Computed values

According to optB86b-vdW, RuRh₃ (space group Pm3̄m) has a density of states within about 0.4 eV of the Fermi level of 1.275 states/eV per atom and an energy of mixing from Rh and Ru in the Fm-3m structure of 6.666 meV/atom.
According to WC, HfRh3 (space group Pm-3m) (-3.6% biaxial strain in the (001) plane, other dimensions held) has a density of states within about 0.2 eV of the Fermi level of 0.767 states/eV per atom and a mean Fermi velocity of 4.845 10⁵ m/s.
At the PET-OMAD-S (machine-learned potential) level, D022 TaAl₃ (space group I4/mmm) shows a shear modulus (Hill average) of 83.93 GPa, a Young's modulus (Hill average) of 205.7 GPa, a Poisson's ratio (Hill average) of 0.225, a longitudinal speed of sound in a polycrystal of 5.823 km/s, a transverse speed of sound in a polycrystal of 3.468 km/s and an elastic Debye temperature of 457.7 K.
At the MS2 level, zinc-blende GaAs ((111)-plane biaxial strain: +1.5%) shows a volume of 23.0 Å³/atom. In experiments on unstrained GaAs (F-43m), the volume is 22.59 Å³/atom (diffraction).
According to DFT-PBE, SrAl₄ (space group I4/mmm) has a volume of 22.5 Å³/atom.
At the PET-OMat-S (machine-learned potential) level, Li₃As (space group P6₃/mmc) (ε = +3% along [0001], all other strain components zero) shows an energy relative to the unstrained cell of 3.922 meV/atom and a uniaxial stress, positive in tension of 2.431 GPa.
At the DFT-PBEsol level, HfTi₂N₃ (space group P3̄m1) shows a bulk modulus of 285 GPa.
According to DFT-r2SCAN, cubic SiB₆ (remark: doubtful: the gap is so narrow that the bands may be crossed or inverted) has a calculated band gap of 0.11 eV. Experiment gives SiB6 (Pnnm) a band gap of 0.5 eV (approximate).
At the PBEsol on HSE06 bands + SOC level, SiC (space group P6̄m2) ((0001)-plane biaxial strain: -1.5%) shows an electron mobility at 300 K (mean over directions) of 179.3 cm²/(V s), an electron mobility at 300 K (in the strained plane, on average) of 234.4 cm²/(V s), an electron mobility at 300 K (normal to the strained plane) of 69.17 cm²/(V s), a hole mobility at 300 K (mean over directions) of 54.45 cm²/(V s), a hole mobility at 300 K (in the strained plane, on average) of 67.93 cm²/(V s) and a hole mobility at 300 K (normal to the strained plane) of 27.49 cm²/(V s). As measured, SiC (4H, P63mc) has an electron mobility of 1000 cm²/(V s) (298 K, undoped). As measured, unstrained SiC (4H, P63mc) has a hole mobility of 115 cm²/(V s) (298 K).
At the DFT (LDA) level, TiAl₃ (space group P4/mmm) (remark: doubtful: it includes the strain energy of another functional's geometry) shows an energy of formation of -0.18 eV/atom. In experiments on TiAl3 (γ, I4/mmm), the formation enthalpy is -142.3 kJ/mol.
At the WC level, bcc Na (under an applied pressure of 2 GPa) shows a density of states within about 0.2 eV of the Fermi level of 0.403 states/eV per atom, a mean Fermi velocity of 11.47 10⁵ m/s, a Drude plasma energy (mean over directions) of 6.631 eV and a resistivity times mean free path, ρλ (mean over directions) of 12.46 10⁻¹⁶ Ω m². Experiment gives Na (Im-3m) at ambient pressure a plasma energy of 5.7 eV (Drude fit to optical data).
According to SevenNet-0 (machine-learned potential), BeZnS₂ (space group P3m1) has an energy of formation of -0.88 eV/atom.